Simulation summary

| compound | space group | case | method | remark | result | experiment |
|---|---|---|---|---|---|---|
| (10-10)-oriented 2H-AlP surface | - | t_film = 10.0 Å | PET-MAD-S 1.6 (machine-learned potential) | - | surface energy per unit area 0.89 J/m^2 | - |
| SrZn2P2 | P-3m1, trigonal | Si on the P site (Si_P), 1-in-12 replacement | PBEsol | - | substitution energy 1.85 eV | - |
| VCoSi | F-43m | (110) surface, 11.4 Å film | r²SCAN | - | electron affinity 4.42 eV | - |
| (110)-oriented zircon-type LaVO4 surface | - | t_film = 7.9 Å | HSE06 | - | calculated band-gap energy 4.42 eV | bulk LaVO4 (monoclinic monazite, P21/c): band gap 3.5 eV (powder) |
| TiTaRu2 | Fm-3m | - | PBEsol | - | average Fermi velocity 3.550 10⁵ m/s | - |
| WMoS2Te2 | P3m1, trigonal | Bi on the Te site (Bi_Te) (next to 3 Mo), 1-in-8 replacement | r²SCAN+rVV10 | doubtful: it includes the strain energy of another functional's geometry | substitution energy 1.28 eV | - |
| ordered PtS0.4Se1.6 | C2/m, monoclinic | atomically thin sheet, layer count 2 | r²SCAN | - | electron affinity 4.69 eV | - |
| TiCoNiSi6 | P3m1, trigonal | - | AM05 | - | ΔE_f -0.49 eV/atom | - |
| CoPt2Ni | Pmmm, orthorhombic | - | MACE-MPA-0 (machine-learned potential) | - | Voigt–Reuss–Hill shear modulus 97.00 GPa; polycrystalline Young's modulus (Hill) 255.2 GPa; isotropic Poisson ratio (VRH) 0.315; aggregate compressional wave velocity V_P 4.801 km/s; v_t (polycrystal) 2.494 km/s; Debye temperature from elastic wave velocities 348.8 K | - |
| Fe3Co2Pd | P4/mmm, tetragonal | - | PET-OMat-S (machine-learned potential) | - | average volume per atom 12.3 Å3/atom | - |
| HfTe2 | P-3m1 | - | PW91 | - | calculated band-gap energy 0.00 eV | - |
| Au4SnBi | R3 | Pb substituting for Bi, 1 in 4 | MACE-MPA-0 (machine-learned potential) | - | substitution energy 0.01 eV | - |
| Mo6IrCu | P4/mmm | W substituting for Mo (next to 4 Ir and 8 Mo), 4.17% W | PBE | - | N(E) within ~0.4 eV of E_F 0.851 states/eV per atom | - |
| (010)-oriented Ta3CN2 surface | Amm2, orthorhombic | t_film = 18.3 Å | PBEsol | - | N(E) within ~0.2 eV of E_F 0.357 states/eV per atom | - |
| InAl2P2As | P3m1, trigonal | - | GFN1-xTB (tight binding) | - | C44 25.62 GPa | - |
| (11-20)-oriented HfOTe surface | P3m1, trigonal | t_film = 5.3 Å | optB88-vdW | - | IP 5.38 eV | - |
| scheelite HfGeO4 | - | neutral O-site vacancy (V_O), 24-atom supercell, referenced to the pure elements | PBE | - | energy of formation 3.83 eV | - |
| TiSi | Cmmm, orthorhombic | ε_biaxial = +0.8%, strain plane (010) | PBEsol | - | N(E) within ~0.4 eV of E_F 0.596 states/eV per atom | - |
| (010)-oriented ordered Hf0.8Zr0.2N surface | Immm, orthorhombic | t_film = 9.1 Å | PBE | - | WF 2.19 eV | - |
| Bi2Te2Se | R-3m, rhombohedral | atomically thin sheet, 1 monolayer | rev-vdW-DF2 | - | electron affinity 4.66 eV | - |
| (10-10)-oriented Pb5Sb surface | R32, rhombohedral | t_film = 6.9 Å | PBEsol | doubtful | N(E) within ~0.2 eV of E_F 0.359 states/eV per atom | - |
| (11-20)-oriented CoPd surface | R-3m, rhombohedral | t_film = 7.9 Å | PBEsol | - | net spin moment 1.12 μB/atom | - |
| TiSSe | P63mc, hexagonal | atomically thin sheet, layer count 3 | optB88-vdW | - | calculated band-gap energy 0.00 eV | - |
| (001)-oriented AuBe surface | P213, cubic | t_film = 7.0 Å | PBEsol | - | WF 4.93 eV | - |
| (10-10)-oriented cinnabar HgTe surface | - | t_film = 14.9 Å | PBE | - | surface energy per unit area 0.13 J/m^2 | - |
| FeB-type LaSi | Pnma | (001) surface, 11.9 Å film | LDA | - | WF 3.39 eV | - |
| ordered PbS0.5Se0.5 | R-3m, rhombohedral | - | PBE | - | ΔE_f -0.56 eV/atom | - |
| rock-salt NbC | - | - | LDA | - | calculated band-gap energy 0.00 eV | band gap 0 eV (a metal, no gap) |
| altaite (PbTe) | - | - | PBEsol | - | average volume per atom 34.8 Å3/atom | volume 33.90 Å³/atom (diffraction) |
| YV6Sn6 | P6/mmm, hexagonal | - | r²SCAN | - | N(E) within ~0.4 eV of E_F 0.574 states/eV per atom | - |
| NbOBrI | C2 | - | HSE06@PBE | - | calculated min. direct gap 1.806 eV | - |
| Y2Hf2ZrTi3 | Fmm2, orthorhombic | - | PET-OMat-S (machine-learned potential) | - | bulk modulus B 69 GPa | - |